Simulation summary

We ran PBEsol on Bi2O2Se in I4/mmm (+0.75% biaxial strain in the (001) plane) and found that its lowest zone-center optical phonon frequency (negative if imaginary) is 43.81 cm^-1, its lattice thermal conductivity (κ_xx + κ_yy + κ_zz)/3 at 300 K is 2.070 W/(m·K), its lattice thermal conductivity perpendicular to the c axis at 300 K is 2.494 W/(m·K), its κ_L along the c axis at 300 K is 1.221 W/(m·K) and its directionally averaged lattice thermal conductivity at 300 K without isotope scattering is 2.079 W/(m·K). Experiment gives unstrained Bi2O2Se (I4/mmm) a thermal conductivity of 1 W/(m K) (polycrystal, 295 K, measured total). Experiment gives unstrained Bi2O2Se (I4/mmm) a thermal conductivity of 1.74 W/(m K) (single crystal, in the basal plane, 300 K, frequency-domain thermoreflectance) and a thermal conductivity of 0.92 W/(m K) (single crystal, along c, 300 K, frequency-domain thermoreflectance).
We ran PBE+SOC on Pd and found that its DOS within ~0.2 eV of E_F is 2.074 states/eV per atom and its average electron speed at the Fermi level is 2.800 10⁵ m/s.
When zinc-blende BeSe in F-43m is calculated with PBEsol, the highest Γ-point phonon frequency of the simulation cell is 611.0 cm^-1.
When L12 TiRh3 is calculated with BLYP, the DOS within ~0.2 eV of E_F is 0.896 states/eV per atom and the average electron speed at the Fermi level is 4.177 10⁵ m/s.